First-principles data

monoclinic B2F8Pd [C2/m]
functional: rev-vdW-DF2
remark: doubtful: a missing or small moment may come from starting with too little spin, or none
calculated lowest direct band-gap energy E_dir: 0.248 eV

monoclinic CdCu4S7Si2 [C2]
functional: r²SCAN
calculated lowest direct band-gap energy E_dir: 1.563 eV

C2H2Cl4 [P21/c], at 1 GPa
functional: MN12-SX
calculated lowest direct band-gap energy E_dir: 6.703 eV

tetragonal Cu2S4SiSr [P-42c], P = 1.5 GPa
functional: WC
calculated lowest direct band-gap energy E_dir: 0.985 eV
expt.: Cu2S4SiSr (P31) at ambient pressure: smallest direct gap = 3.4 eV (powder, diffuse reflectance)